GdRu2 (P63/mmc): calculated and measured properties

Net moment. In the lab it is 2.12 μB (saturation moment per atom, C14) and 2.1 μB (saturation moment per atom, MgZn2 type, 0 K). Calculations give 1.987 μB/atom with hybrid DFT (HSE06), 2.263 μB/atom with DFT (PBE), 1.903 μB/atom with PBE0, 2.28 μB/atom with AM05, 1.99 μB/atom with B3LYP, 2.253 μB/atom with vdW-DF2, 2.277 μB/atom with DFT (PBEsol), 1.837 μB/atom with LAK, 2.27 μB/atom with revPBE+D3, 2.08 μB/atom with DFT (r2SCAN), 2.07 μB/atom with HSE06+D3, 2.29 μB/atom with DFT-LDA, 2.253 μB/atom with RPBE and 2.27 μB/atom with PBE+D3.

Lattice constant a. Measurements give 5.276 Å (MgZn2 type (C14)) and 5.271 Å (MgZn2 type). Calculations give 5.167 Å with DFT-LDA, 5.348 Å with BLYP, 5.269 Å with DFT (r2SCAN), 5.21 Å with revPBE+D3, 5.203 Å with DFT (PBEsol), 5.237 Å with rev-vdW-DF2, 5.273 Å with DFT (PBE), 5.245 Å with r2SCAN+rVV10, 5.317 Å with RPBE, 5.212 Å with vdW-DF-cx, 5.253 Å with PBE0, 5.238 Å with r2SCAN+D3, 5.233 Å with hybrid DFT (HSE06) and 5.399 Å with vdW-DF2.

Formation energy. In the lab it is -65.1 kJ/mol, or -0.2249 eV/atom (formation enthalpy, powder, direct synthesis calorimetry). Calculations give -0.274 eV/atom with MACE-MPA-0 (a learned potential that was trained on PBE), at its own relaxed structure and not DFT's, -0.277 eV/atom with rVV10, -0.242 eV/atom with DFT-LDA, -0.243 eV/atom with RPBE, -0.346 eV/atom with BLYP, -0.257 eV/atom with vdW-DF3-opt2, -0.257 eV/atom with hybrid DFT (HSE06), -0.273 eV/atom with r2SCANh, -0.25 eV/atom with DFT (PBE), -0.261 eV/atom with r2SCAN+D3, -0.275 eV/atom with PBE0, -0.231 eV/atom with DFT (PBEsol), -0.255 eV/atom with DFT (r2SCAN) and -0.245 eV/atom with HSEsol.